Computed values

compound	space group	system	observed	functional	remark	result
Mg3AuN	Pm-3m, cubic	Au_{Mg}^× center, supercell size: 40 atoms	-	SCAN	-	density of states N(E) averaged over approximately E_F ± 0.4 eV 0.303 states/eV per atom
Rh3CuAl4	Pmmm	-	-	HISS	-	density of states N(E) averaged over approximately E_F ± 0.4 eV 0.282 states/eV per atom
LaY2Pd9	P4/mmm, tetragonal	-	-	OFR2	-	density of states N(E) averaged over approximately E_F ± 0.4 eV 0.514 states/eV per atom
InSnBi	P3m1, trigonal	-	-	optB86b-vdW	-	density of states N(E) averaged over approximately E_F ± 0.4 eV 0.542 states/eV per atom
In5Al	Fmmm, orthorhombic	Vac_{In}^× center (10-fold site), supercell size: 24 atoms	-	r2SCAN+rVV10	-	density of states N(E) averaged over approximately E_F ± 0.4 eV 0.444 states/eV per atom
ordered Hf3Te0.5S0.5	I222, orthorhombic	-	-	optPBE-vdW	-	density of states N(E) averaged over approximately E_F ± 0.4 eV 0.758 states/eV per atom; mixing energy relative to Hf3Te and Hf3S in the I-4 structure 23.79 meV atom⁻¹
Mg2NiAg	P4/mmm	Zn substituting for Ag, 1 in 8	-	SG4	-	density of states N(E) averaged over approximately E_F ± 0.4 eV 0.422 states/eV per atom
RuCo2PtAl4	R-3m, rhombohedral	Ru_{Pt}^× center, supercell size: 32 atoms	-	r2SCAN+rVV10	-	density of states N(E) averaged over approximately E_F ± 0.4 eV 0.253 states/eV per atom
Hf3GaC	Cmcm, orthorhombic	-	-	LDA	-	density of states N(E) averaged over approximately E_F ± 0.4 eV 0.588 states/eV per atom
Nb4AsP3	Cm	C substituting for As (site 1 of 2), 1 in 4	-	PBEsol	doubtful: the average over energy may be far from the value at the Fermi level itself, and can even change the other way	density of states N(E) averaged over approximately E_F ± 0.4 eV 0.361 states/eV per atom
Ti7Bi	I4/mmm, tetragonal	-	-	LDA	-	density of states N(E) averaged over approximately E_F ± 0.4 eV 1.420 states/eV per atom
Sr2Pt4Zn3Ga	C222	Co substituting for Pt (site 1 of 3), 1 in 12	-	r2SCAN	-	density of states N(E) averaged over approximately E_F ± 0.4 eV 0.377 states/eV per atom
Ta2W3Si10	C2/m, monoclinic	-	-	mTASK	-	density of states N(E) averaged over approximately E_F ± 0.4 eV 0.204 states/eV per atom
Ba2CoVO6	Fm-3m, cubic	-	-	PBEsol+SOC	doubtful: the run may have ended in a false, metastable or unconverged electronic or spin state	density of states N(E) averaged over approximately E_F ± 0.4 eV 0.455 states/eV per atom; highest spin moment of any atom 2.296 μB; maximum magnitude of the site-projected orbital moment 0.134 μB
VHfNbC3	P3m1	-	-	HSE06	-	density of states N(E) averaged over approximately E_F ± 0.4 eV 0.235 states/eV per atom
Sc2HfFe9	R-3m, rhombohedral	-	-	r2SCAN	-	density of states N(E) averaged over approximately E_F ± 0.4 eV 0.604 states/eV per atom; near-E_F spin polarization -11.64 %; highest spin moment of any atom 2.355 μB
Zr2TaWC4	P2/m, monoclinic	Vac_{C}^× center (next to 1 Ta, 2 W and 3 Zr), supercell size: 32 atoms	-	HISS	-	density of states N(E) averaged over approximately E_F ± 0.4 eV 0.194 states/eV per atom
SrAuAl4Ge2	R-3m, rhombohedral	-	-	vdW-DF3-opt2	-	density of states N(E) averaged over approximately E_F ± 0.4 eV 0.200 states/eV per atom
ordered Ge0.5Si6.5C	Cm, monoclinic	-	-	r2SCAN	-	density of states N(E) averaged over approximately E_F ± 0.4 eV 0.083 states/eV per atom
FeCoNi	Pnma, orthorhombic	-	FeCoNi (alloy, Fm-3m): Young's modulus = 174 GPa (isotropic average from single-crystal sound velocities); FeCoNi (Fm-3m): Poisson's ratio = 0.35 (polycrystal); FeCoNi (fcc, Fm-3m): shear modulus = 62.1 GPa	PBEsol	-	density of states N(E) averaged over approximately E_F ± 0.4 eV 1.311 states/eV per atom; near-E_F spin polarization -24.83 %; arithmetic mean of the Voigt and Reuss shear moduli 82.14 GPa; Hill-averaged Young's modulus 219.0 GPa; highest spin moment of any atom 2.479 μB; Poisson's ratio (Voigt–Reuss–Hill average) 0.333
TiSi2	P3_212, trigonal	Pb_{Ti} center, 1 in every 9 substituted	-	BEEF-vdW	-	density of states N(E) averaged over approximately E_F ± 0.4 eV 0.409 states/eV per atom
LiBa5Nb4O15	R-3m, rhombohedral	Vac_{O}^× center (site 3 of 3), supercell size: 25 atoms	-	r2SCAN	-	density of states N(E) averaged over approximately E_F ± 0.4 eV 0.212 states/eV per atom
Nb5Si3	I4/mcm	Au substituting for Nb (11-fold site), 10% Au	-	AM05	-	density of states N(E) averaged over approximately E_F ± 0.4 eV 0.463 states/eV per atom
Zr10Si7	P-31m, trigonal	Vac_{Zr}^× center (site 1 of 3), supercell size: 34 atoms	-	BEEF-vdW	-	density of states N(E) averaged over approximately E_F ± 0.4 eV 0.621 states/eV per atom
Hf2NbVN4	Cm	neutral V vacancy, 32-atom cell	-	r2SCAN	-	density of states N(E) averaged over approximately E_F ± 0.4 eV 0.246 states/eV per atom
TiMo3Se8	Pmm2, orthorhombic	Ti_{Mo}^× center (site 3 of 3), supercell size: 48 atoms	-	rVV10	-	density of states N(E) averaged over approximately E_F ± 0.4 eV 0.521 states/eV per atom
Ta3AlB8	P6/mmm, hexagonal	-	-	optB86b-vdW	-	density of states N(E) averaged over approximately E_F ± 0.4 eV 0.245 states/eV per atom
ZrAgAl	P6_3/mmc, hexagonal	Zn_{Al} center, 1 in every 12 substituted	-	r2SCAN+SOC	-	density of states N(E) averaged over approximately E_F ± 0.4 eV 0.682 states/eV per atom
NbWRuCo5	Pmm2	neutral W-on-Ru antisite, 32-atom cell	-	rev-vdW-DF2	-	density of states N(E) averaged over approximately E_F ± 0.4 eV 0.938 states/eV per atom
PdRuF6	R-3, rhombohedral	Os_{Ru} center, 1 in every 4 substituted	-	LDA	doubtful: the cells may be in different spin or electronic states, so their differences needn't come from the stated change	density of states N(E) averaged over approximately E_F ± 0.4 eV 0.748 states/eV per atom; near-E_F spin polarization -16.38 %; total spin moment m_s of the cell 3.792 μB
MnPd14Ga	P4/mmm, tetragonal	Zn_{Pd} center (site 2 of 5), 1 in every 28 substituted	-	r2SCAN	-	density of states N(E) averaged over approximately E_F ± 0.4 eV 0.937 states/eV per atom; near-E_F spin polarization -11.58 %; highest spin moment of any atom 4.134 μB
Hf3RhCo2Al3	P31m, trigonal	-	-	vdW-DF3-opt2	-	density of states N(E) averaged over approximately E_F ± 0.4 eV 0.665 states/eV per atom